Sc2Pt3Pd3 (Pmmm, orthorhombic) by r2SCAN => density of states within about 0.2 eV of the Fermi level 0.753 states/eV per atom
Cu3SbS4 (P-43m), -1% biaxial strain in the (110) plane by SevenNet-l3i5 (machine-learned potential) => volume 21.1 Å³ per atom; vs measured: unstrained Cu3SbS4 (I-42m): volume 19.55 Å³/atom (diffraction)